Benchmark for Ba3AlS4Br (Pnma)

Volume. Calculations give 27.97 Å³/atom with r2SCAN+rVV10. Experiment gives 27.84 Å³/atom (296 K, diffraction).